At the HSE06+D3 level, TiW2O7 in P-1 shows a volume per atom of 10.9 Å³ per atom. According to r²SCAN+rVV10, GaScTe2Se in P63/mmc has a magnetization M of 0.00 μ_B/atom. At the r²SCAN+U level, V5O6 in R-3 shows a bulk modulus B_0 of 180 GPa. According to r²SCAN+rVV10, Y4As2Se3 in C2/m has a volume per atom of 26.7 Å³ per atom. According to r2SCAN, AuCdS2 in C2/m has a mass per unit volume of 6.91 g/cc, a signed distance to the hull of all other phases (positive above) of 122 meV per atom and a cohesive energy of 2.95 eV atom⁻¹. At the r²SCAN+U level, Mn3Li8GeO9 in P31m shows a mass per unit volume of 3.22 g/cc and a signed distance to the hull of all other phases (positive above) of 67 meV per atom. At the HSE06 level, BaNaAsO4 in P3m1 shows a magnetization M of 0.00 μ_B/atom. According to HSE06, Th3P2N2 in R-3m has a calculated direct band gap of 1.81 eV. According to r²SCAN+rVV10, AgMoPO4F2 in Cmcm has an E_f of -2.04 eV atom⁻¹. At the r²SCAN+U level, Ba2Mn2Fe7GaO16 in P2 shows a magnetization M of 0.00 μ_B/atom. According to r²SCAN+rVV10, RhReP2 in P21/m has a volume per atom of 13.8 Å³ per atom. At the r²SCAN+rVV10 level, Nb2TaMgS6 in C2221 (spin-unpolarized) shows a volume per atom of 18.6 Å³ per atom. According to r²SCAN+rVV10, Ni3VP3 in Pmn21 has a volume per atom of 12.2 Å³ per atom. At the r2SCAN level, AlZr6Ge in Cm shows a magnetization M of 0.00 μ_B/atom. At the PBEsol+DMFT at 600 K with a fixed double counting level, NiCo2 in Cmcm (double counting: fixed, bands: pbesol, kelvin: 600) shows a relative DMFT spectral weight of the magnetic ions at the poorer gap edge (taken as 0 for no gap or a gap set by a wide band) of 0.00 % and an average long-lived magnetic moment of the Co atoms from DMFT of 0.87 μ_B. At the r²SCAN+U level, CaFe2C4O12 in R-3 shows a maximum local magnetic moment of 3.94 μ_B, a saturation magnetization of 0.00 T and an energy of the lowest non-ferromagnetic order relative to the ferromagnetic state of -12.1 meV per magnetic atom. At the r2SCAN level, Hg2AgSi2F13(0 0 1) surface in P-1 shows a surface energy per unit area of 0.15 J m⁻². At the r2SCAN level, Zn6Mn4Mg2K3P9 in C2/m shows an E_f of -0.49 eV atom⁻¹. At the r2SCAN level, AlBeBO4 in Pc shows a magnetization M of 0.00 μ_B/atom. According to r2SCAN, TlAuSr2 in Fm-3m has a bulk modulus B_0 of 37 GPa. At the HSE06 level, Fe2O5P in C2/c shows an E_f of -2.06 eV atom⁻¹. According to r²SCAN+rVV10, Bi2NiSiS6 in P-1 has a calculated direct band gap of 0.76 eV. At the r2SCAN level, platinum digermanide in Fm-3m (spin-unpolarized) shows a volume per atom of 18.1 Å³ per atom. In experiments on PtGe2 (Pnnm), the volume is 17.39 Å³/atom (diffraction). At the r²SCAN+DMFT at 600 K with a fixed double counting, paramagnetic level, Li6Ni2CuN3 in P-31m shows an E_g (DMFT, paramagnetic) of 0.0 eV, a largest instantaneous local magnetic moment along one axis from DMFT of 1.06 μ_B and a largest long-lived local moment along one axis in paramagnetic DMFT of 0.22 μ_B.